DFT results

GFN1-xTB (tight binding) predicts that monoclinic Al6P4SbAs [Cm, no. 8] has a cell volume per atom of 22 Å³/atom. When LiGaO2 (Pna21) is measured, the volume is 10.75 Å³/atom (diffraction). GGA-PBEsol predicts that alpha-LiGaO2 has a cell volume per atom of 9 Å³/atom. Measurements on MgAg3 (Pm-3m) find a volume of 17.34 Å³/atom (diffraction). PET-OMAD-S (machine-learned potential) gives tetragonal Mg-Ag compound MgAg3 [I4/mmm, no. 139] a cell volume per atom of 17 Å³/atom. GGA-PBEsol gives tetragonal Li2Zn2AsP [P-4m2, no. 115] a cell volume per atom of 16 Å³/atom. PET-MAD-S 1.6 (machine-learned potential) predicts that orthorhombic Ag-Cu-Al compound AgCuAl [Imm2, no. 44] (remark: doubtful) has a cell volume per atom of 14 Å³/atom. PBE+D3(BJ) predicts that monoclinic SnPtS2Se2 [C2/m, no. 12] has a cell volume per atom of 22 Å³/atom. MACE-MPA-0 (machine-learned potential) predicts that Pb2HfTiO6 [P4/mmm] has a cell volume per atom of 13 Å³/atom. GGA-PBEsol predicts that monoclinic BAl4As3Sb2 [Cm, no. 8] has a cell volume per atom of 24 Å³/atom. MACE-MPA-0 (machine-learned potential) predicts that trigonal rhenium tungsten oxide (ReW2O9) [P-3m1, no. 164] has a cell volume per atom of 14 Å³/atom. Experimentally, Ge (Fd-3m) has a volume of 22.64 Å³/atom (298 K, diffraction). PET-OMat-S (machine-learned potential) gives Ge a cell volume per atom of 24 Å³/atom. PBE+D3(BJ) gives monoclinic vanadium tin selenide (VSnSe4) [C2/m, no. 12] a cell volume per atom of 22 Å³/atom. GGA-PBEsol gives orthorhombic SnSiO4 [C222_1, no. 20] a cell volume per atom of 16 Å³/atom. PET-MAD-S 1.6 (machine-learned potential) gives SnSi3Ge4 [Amm2] a cell volume per atom of 23 Å³/atom. GGA-PBEsol gives ThPd2Si2 [I4/mmm] a cell volume per atom of 17 Å³/atom. GGA-PBE gives trigonal Al-Ni compound Al2Ni [P-3m1, no. 164] a cell volume per atom of 14 Å³/atom. As measured, AlTaO4 (C2/m) has a volume of 11.73 Å³/atom (diffraction). MACE-MPA-0 (machine-learned potential) gives tetragonal aluminum tantalum oxide (AlTaO4) [I4_1md, no. 109] a cell volume per atom of 11 Å³/atom. Experiment gives Sb2Te3 (R-3m) a volume of 31.97 Å³/atom (302 K, diffraction). PET-MAD-S 1.6+D3(BJ) (machine-learned potential) predicts that orthorhombic Sb2Te3 [Pnma, no. 62] has a cell volume per atom of 34 Å³/atom. GGA-PBEsol gives cubic barium strontium telluride (BaSr3Te4) [Pm-3m, no. 221] a cell volume per atom of 38 Å³/atom. bond-order (force field) predicts that tetragonal cadmium zinc telluride (Cd2ZnTe3) [I-4m2, no. 119] has a cell volume per atom of 32 Å³/atom. GGA-PBEsol gives orthorhombic aluminum niobium oxide (AlNbO4) [Cmmm, no. 65] a cell volume per atom of 10 Å³/atom. Measurements on AlN (P63mc) find a volume of 10.43 Å³/atom (diffraction). GGA-PBEsol predicts that aluminum nitride (AlN) has a cell volume per atom of 11 Å³/atom. PET-OMat-S (machine-learned potential) gives hexagonal Ti3Co3Si2Ge [P-6, no. 174] a cell volume per atom of 13 Å³/atom. GGA-PBEsol predicts that monoclinic yttrium scandium niobium oxide (YScNb2O8) [P2, no. 3] (remark: doubtful) has a cell volume per atom of 12 Å³/atom. GGA-PBE gives Fe3NiSb3As5 [Pm] a cell volume per atom of 17 Å³/atom. PET-MAD-S 1.6 (machine-learned potential) gives Cd2AsCl [R3m] a cell volume per atom of 29 Å³/atom. GGA-PBEsol predicts that hexagonal hafnium molybdenum nitride (HfMoN2) [P-6m2, no. 187] has a cell volume per atom of 11 Å³/atom. In experiments on Ru2B3 (P63/mmc), the volume is 9.36 Å³/atom (diffraction). GGA-PBEsol predicts that hexagonal ruthenium boride (Ru2B3) [P6_3/mmc, no. 194] has a cell volume per atom of 9 Å³/atom. When VNi2 (Immm) is measured, the volume is 11.57 Å³/atom (diffraction). SevenNet-l3i5 (machine-learned potential) gives Pt2Mo-type VNi2 [Immm, no. 71] a cell volume per atom of 11 Å³/atom. r²SCAN gives Ir3RuRh6Ni2Al12 [Fmm2] a cell volume per atom of 13 Å³/atom. PET-OMat-S (machine-learned potential) predicts that zinc-blende GaSb [F-43m] has a cell volume per atom of 30 Å³/atom. GGA-PBE predicts that orthorhombic cesium rubidium potassium bromide (CsRb3K2Br6) [Cmmm, no. 65] has a cell volume per atom of 37 Å³/atom. MACE-MPA-0 (machine-learned potential) predicts that orthorhombic titanium nickel germanide (TiNiGe2) [Pmn2_1, no. 31] has a cell volume per atom of 15 Å³/atom.